{"formula": "platinum diselenide", "case": "free-standing 2D crystal", "xc": "r²SCAN", "ionisation energy [eV]": 6.0}
{"formula": "TiNiCuCd", "sg": "P4mm", "xc": "r²SCAN", "computed energy band gap [eV]": 0.0}
{"formula": "Zr3Al3C5", "sg": "P63/mmc", "case": "+3% uniaxial strain along [0001]", "measured": "unstrained Zr3Al3C5 (P63/mmc): band gap = 0 eV (metallic, no gap)", "xc": "GGA-PBEsol", "computed energy band gap [eV]": 0.0}
{"formula": "chalcopyrite magnesium silicon phosphide", "xc": "PW91", "modulus of rigidity (Hill average) [GPa]": 33.10, "VRH Young's modulus [GPa]": 85.74, "elastic stiffness c11 [GPa]": 114.8, "elastic stiffness c12 [GPa]": 49.42, "elastic stiffness c13 [GPa]": 57.97}
{"formula": "antifluorite Li6CoO4", "xc": "LDA (VWN)", "net spin moment [μ_B/atom]": 0.3}
{"formula": "Ta7Mn3B8", "sg": "P6/mmm", "xc": "GGA-PBE", "largest atomic spin magnetic moment [μB]": 0.940}
{"formula": "Ga3SbN4", "sg": "P3m1", "xc": "PET-MAD-S 1.6 (machine-learned potential)", "remark": "without LO-TO splitting", "highest phonon wavenumber at q = 0 (without LO–TO splitting) [cm^-1]": 680}
{"formula": "BaSrHfTiO6", "sg": "F-43m", "xc": "RPBE", "ΔHf [eV atom⁻¹]": -3.0}
{"formula": "CoNi2Cu", "sg": "R3m", "case": "+2.4% uniaxial strain along [11-20]", "xc": "GGA-PBE", "net spin moment [μ_B/atom]": 0.7}
{"formula": "iridium", "measured": "shear modulus = 214 GPa, Young's modulus = 510 GPa (298 K, annealed), C11 = 580 GPa (single crystal, 300 K), C12 = 242 GPa (single crystal, 300 K), C44 = 256 GPa (single crystal, 300 K), Poisson's ratio = 0.262 (A1 (fcc))", "xc": "GFN1-xTB (tight binding)", "modulus of rigidity (Hill average) [GPa]": 107.4, "VRH Young's modulus [GPa]": 276.0, "elastic stiffness c11 [GPa]": 351.4, "elastic stiffness c12 [GPa]": 144.6, "elastic stiffness c44 [GPa]": 110.2, "ν (Hill average)": 0.285}
{"formula": "Li2VInO4", "sg": "P2/m", "xc": "SevenNet-0 (machine-learned potential)", "wavenumber of the lowest-lying optical phonon at the Brillouin zone centre (negative if imaginary) [cm^-1]": 69.00}
{"formula": "K2TaVO6", "sg": "Amm2", "xc": "HSE", "computed energy band gap [eV]": 3.3}
{"formula": "HfZrTi2S8", "sg": "Cmm2", "case": "+1% biaxial strain in the (001) plane", "xc": "MACE-MPA-0 (machine-learned potential)", "volume per atom [Å³ per atom]": 22}
{"formula": "B4N3P", "sg": "P3m1", "xc": "GFN1-xTB (tight binding)", "volume per atom [Å³ per atom]": 7}
{"formula": "HfZrCrN3", "sg": "P3m1", "case": "on the lattice of HfZrTiN3", "xc": "GGA-PBE", "electronic density of states near the Fermi level (within about 0.2 eV) [states/eV per atom]": 0.336, "spin polarisation in the vicinity of the Fermi level [%]": -9.70, "largest atomic spin magnetic moment [μB]": 2.241}
{"formula": "LaMn12Fe", "sg": "Fm-3c", "xc": "GGA-PBE", "cell parameter a [Å]": 11.19}
{"formula": "Zn3SSeTe", "sg": "P3m1", "case": "+1.5% biaxial strain in the (11-20) plane", "xc": "GGA-PBE", "cell parameter a [Å]": 4.122, "unit-cell edge length c [Å]": 20.39, "density [g/cm³]": 4.876, "avg. NN distance rNN [Å]": 2.482, "smallest first-neighbour distance of selenium [Å]": 2.494, "distance from Se to its farthest first-shell neighbor [Å]": 2.522}
{"formula": "germanium telluride", "case": "free-standing 2D crystal", "xc": "rev-vdW-DF2", "ionisation energy [eV]": 4.4}
{"formula": "MgZnSSe", "sg": "R3m", "case": "on the lattice of CdZnSSe", "xc": "GGA-PBEsol", "wavenumber of the lowest-lying optical phonon at the Brillouin zone centre (negative if imaginary) [cm^-1]": 71.83}
{"formula": "YScAl2O6", "sg": "P21/c", "case": "at 5 GPa", "xc": "GGA-PBEsol", "computed min. direct gap [eV]": 3.389}
{"formula": "FeMnGe", "sg": "P63/mmc", "xc": "GGA-PBE", "electronic density of states near the Fermi level (within about 0.2 eV) [states/eV per atom]": 0.756, "spin polarisation in the vicinity of the Fermi level [%]": -23.98, "largest atomic spin magnetic moment [μB]": 2.288}
{"formula": "GeSi9", "sg": "R3m", "case": "+1% uniaxial strain along [1-100]", "xc": "GGA-PBE", "volume per atom [Å³ per atom]": 21}
{"formula": "ScCd", "sg": "Pm-3m", "case": "on the lattice of ScAg", "xc": "GGA-PBE", "bulk modulus B [GPa]": 99}
{"formula": "wurtzite CdS", "sg": "P63mc", "case": "at 2 GPa", "measured": "CdS (P63mc) at ambient pressure: volume = 25.12 Å³/atom (diffraction)", "xc": "r²SCAN", "volume per atom [Å³ per atom]": 25}